At the LDA level, ordered Mg₀.₄Zn₀.₆O (space group Cm) shows a ΔHf of -2.2 eV/atom.
At the PBE+D3(BJ) level, Hg₂Sb₂Te₅ (space group P-3m1) shows a ΔHf of -0.1 eV/atom.
According to PBEsol, Ga₅In₂P₂Sb₅ (space group Cm) has an atomic volume of 27 A^3/atom.
At the PBE+D3(BJ) level, LaYTe6 (space group Amm2) (+1% biaxial strain in the (001) plane) shows a cell parameter a of 4.373 Å, a b of 4.371 Å, a lattice parameter c of 25.51 Å, a crystallographic density Dx of 6.766 g/cm3, an average nearest-neighbor distance ⟨dNN⟩ of 3.147 Å and a shortest Te–neighbor distance in the first coordination shell of 3.091 Å.
According to PBE, Ga8P3As2Sb3 (space group Pm) (+2.4% biaxial strain in the (100) plane) has a longest Sb bond length in the first coordination shell of 2.721 Å and a strain perpendicular to the (100) plane of -1.131 %.
According to r²SCAN, AlNiCuF₆ (space group P321) has a highest spin magnetic moment among all atomic sites of 1.710 Bohr magnetons.
In the lab, GaP (F-43m) shows a highest zone-centre phonon of 367 cm⁻¹ (zinc blende, Raman spectroscopy). According to PET-MAD-S 1.6 (machine-learned potential), cubic GaP (remark: without LO-TO splitting) has a top zone-centre optical mode of 351 cm^-1.
According to r2SCAN+D3(BJ), a two-dimensional (2D) nanosheet of Ga₅InTe₆ (biaxially strained in plane by +1.2%) has a harmonic average of the effective mass of holes over crystal directions of 0.395 m_0.